formula, space group, case, functional, remark, result, lab value
Zr2InN, R3m, -, SG4, -, average DOS within approximately ±0.2 eV of the Fermi level 0.444 states/eV per atom; average band velocity magnitude at EF 3.848 10⁵ m/s, -
AlB4N5, I-4, +1.5% uniaxial strain along [001], HSE06, -, lattice parameter a 5.901 Å; c lattice constant 3.835 Å; theoretical density 3.489 g/cm³; mean nearest-neighbor separation 1.593 Å; shortest N–X distance (X in the first shell) 1.562 Å; d_max from N to its first coordination shell 1.619 Å, -
B5AlN4As2, R3, -, r2SCAN, doubtful: two programs disagree under PBEsol, CBM effective mass 0.77 m₀, -
Al2Se3 (aluminum selenide), "Pna21, orthorhombic", +0.8% axial strain in the [100] direction, HSE06, -, calculated Eg 1.84 eV, "unstrained Al2Se3 (wurtzite, P63mc): band gap 3.1 eV (298 K)"
AgSScTe, "I212121, orthorhombic", -, PBEsol, -, cell volume per atom 27.4 Å³/atom, -
Ba3O2P2Se6, "P-3m1, trigonal", -, MACE-MPA-0 (machine-learned potential), -, cell volume per atom 28.6 Å³/atom, -
Ta4MoFe3, I4/mmm, -, MACE-MPA-0 (machine-learned potential), -, bulk modulus B0 223 GPa, -
Li2MgSiS2Te2, C2, -, PET-OMat-S (machine-learned potential), -, cell volume per atom 24.9 Å³/atom, -
BaCuAlF6, P312, at 1.5 GPa, HSE06, -, calculated Eg 3.48 eV, -
Lu3AlTe6, R-3, -, HSEsol, -, calculated Eg 0.99 eV, -
CuAg5Sn2 intermetallic, "Pm, monoclinic", -0.5% axial strain in the [001] direction, r2SCAN, -, cell volume per atom 18.1 Å³/atom, -
Y2ZrIr3 intermetallic, "P4/mmm, tetragonal", +2% biaxial strain parallel to (001), r2SCAN, doubtful, average DOS within approximately ±0.2 eV of the Fermi level 0.593 states/eV per atom; elastic strain energy 11.82 meV atom⁻¹, -
RbIn2GaI4 (rubidium indium gallium iodide), "P2/m, monoclinic", -, GAM, doubtful, CBM effective mass 0.38 m₀, -
Mn4Pt5Ni, P4/mmm, at 1.5 GPa, LDA, doubtful, net magnetic moment μ 1.58 μB per atom, -
Rb3TaS4, I-43m, -, HSE06, -, CBM effective mass 0.87 m₀, -
YAg7O12 (yttrium silver oxide), "Im-3, cubic", -, SevenNet-l3i5 (machine-learned potential), -, min. optical phonon freq. at Γ (imag. as negative) -99.85 cm-1, -
Zn8AlGa, C2/m, "-1.5% biaxial strain in the (001) plane, other dimensions held", r²SCAN+D4, -, average DOS within approximately ±0.2 eV of the Fermi level 0.269 states/eV per atom; half-trace of the in-plane stress tensor (compression negative) -3.259 GPa, -
Mg4La2NdCu4 intermetallic, "Immm, orthorhombic", -, MACE-MPA-0 (machine-learned potential), doubtful: it relaxed to a cell whose proportions differ from the given one's by over 8%; without LO-TO splitting, top zone-centre optical mode 239 cm-1, -
SSiZr, "P4/nmm, tetragonal", -, vdW-DF, -, min. optical phonon freq. at Γ (imag. as negative) 119.0 cm-1, -
HfS4Se6Sn4, "P3m1, trigonal", -, HSE06+D3(BJ), -, calculated direct band gap 1.666 eV; optical transition energy (median) 5.499 eV, -
Pd5Ni4 intermetallic, "Immm, orthorhombic", -1% axial strain in the [100] direction, PBEsol, -, net magnetic moment μ 0.50 μB per atom, -
Se5Te3VZr3, "P3m1, trigonal", in the unit cell of VPt3Se5Te3, HSE06, -, calculated Eg 0.00 eV, -
C16H10CdN4O2, "P-1, triclinic", -, vdW-DF-cx, doubtful, CBM effective mass 4.55 m₀, -
CoC4N2H4I2, "Cmmm, orthorhombic", -, HISS, -, net magnetic moment μ 0.08 μB per atom, -
Mo2RuTe4, P-1, -, PET-OMat-S (machine-learned potential), -, min. optical phonon freq. at Γ (imag. as negative) 66.55 cm-1, -
CuAlTe2 (copper aluminum telluride), "Pm, monoclinic", -, rev-vdW-DF2, -, bulk modulus B0 24 GPa, -
2H-NbS2, -, +0.75% biaxial strain parallel to (0001), GFN1-xTB (tight binding), doubtful: it relaxed to a cell whose proportions differ from the given one's by over 8%, average DOS within approximately ±0.2 eV of the Fermi level 1.429 states/eV per atom; elastic strain energy 1.106 meV atom⁻¹; half-trace of the in-plane stress tensor (compression negative) 1.072 GPa, -
MnNi5Ag6 intermetallic, "Immm, orthorhombic", -, PBEsol, -, bulk modulus B0 153 GPa, -
famatinite Cu3SbS4, I-42m, +1.6% uniaxial strain along [110], HSE06, doubtful, calculated direct band gap 0.424 eV, "unstrained Cu3SbS4 (tetragonal famatinite, I-42m): band gap 0.9 eV (ceramic, 300 K, diffuse reflectance)"
MnNi2Al3, P4/mmm, -, PBEsol, -, optical reflectance for 589 nm light 49.61 %; refractive index n (λ = 589 nm) 2.466; extinction coefficient k at 589 nm 2.750; refractive index n (λ = 193 nm) 1.799; extinction coefficient k at 193 nm 2.401, -
Pb2ZnSnS4 (lead zinc tin sulfide), "Pmm2, orthorhombic", -, r2SCAN, -, cell volume per atom 24.2 Å³/atom, -
AsGa2P2Sb, "Pmm2, orthorhombic", -, PET-MAD-S 1.6 (machine-learned potential), -, min. optical phonon freq. at Γ (imag. as negative) -77.32 cm-1, -